Computed values

Within DFT (PBE), CsCl-type LiAu (Pm-3m) is found to have a volume of 15 Å³ per atom.
Ga2AlAs3 (P3m1) was studied in GW (G0W0@PBE), where its calculated band gap equals 1.2 eV.
rutile GeO2 (P42/mnm) was studied in GW (G0W0@LDA), where its calculated band gap equals 3.7 eV. Experimentally, GeO2 (P42/mnm) has a band gap of 4.68 eV (rutile, 10 K, optical absorption).
zinc-blende aluminium phosphide (under an applied pressure of 6 GPa) was studied in GW (G0W0@PBE), where its calculated band gap equals 2.2 eV. When AlP (F-43m) at ambient pressure is measured, the band gap is 2.45 eV (300 K, indirect absorption edge).
AlNbN₂ (P3̄m1, #164) was studied in MACE-MPA-0 (machine-learned potential), where its volume equals 10 Å³ per atom.
CdMg3Se2Te2 (Pm) was studied in PET-OMAD-S (machine-learned potential), where its shear modulus (Hill average) equals 11.47 GPa and its Young's modulus (Hill average) equals 31.45 GPa.
Within DFT (PBEsol), Sn₂ZnMgO₆ (R3, #146) (under an applied pressure of 8 GPa) is found to have a change in volume of -4.554 %.
Within DFT (PBEsol), Nb₂ScRbO₆ (I4̄2m, #121) is found to have a density of states within about 0.2 eV of the Fermi level of 0.597 states/eV per atom.
Ga₂InN₃ (Cm, #8) was studied in DFT (PBEsol), where its shortest distance from N to its first shell of neighbours equals 1.903 Å and its longest distance from N to its first shell of neighbours equals 2.153 Å.
Within BLYP+D3, hexagonal gallium(III) phosphide (-2.4% uniaxial deformation along [0001], cell otherwise fixed) is found to have a calculated smallest direct gap of 1.108 eV. Experimentally, GaP (wurtzite, P63mc) has a band gap of 2.13 eV (nanostructure, 4 K).
Within PET-OMat-S (machine-learned potential), Nb4TaVC2N4 (Cm) is found to have a volume of 11 Å³ per atom.
HfTa₅C₆ (P3̄m1, #164) was studied in r2SCAN meta-GGA (remark: doubtful: it includes the strain energy of another functional's geometry), where its energy of formation equals -0.8 eV per atom.
Within vdW-DF-cx, MoWTaAs₃ (P6̄m2, #187) is found to have a density of states within about 0.4 eV of the Fermi level of 0.474 states/eV per atom.
Ti2CAl (R-3m) (at 2 GPa) was studied in DFT (PBE), where its volume equals 14 Å³ per atom.
Within DFT (PBE), Si₃Sn (P4̄m2, #115) ((001)-plane biaxial strain: -0.8%) is found to have a lowest optical phonon at the zone centre (negative if imaginary) of 96.30 cm⁻¹.
NbTiSi₂ (Immm, #71) was studied in DFT (PBE), where its density of states within about 0.2 eV of the Fermi level equals 0.479 states/eV per atom and its mean Fermi velocity equals 5.428 10⁵ m/s.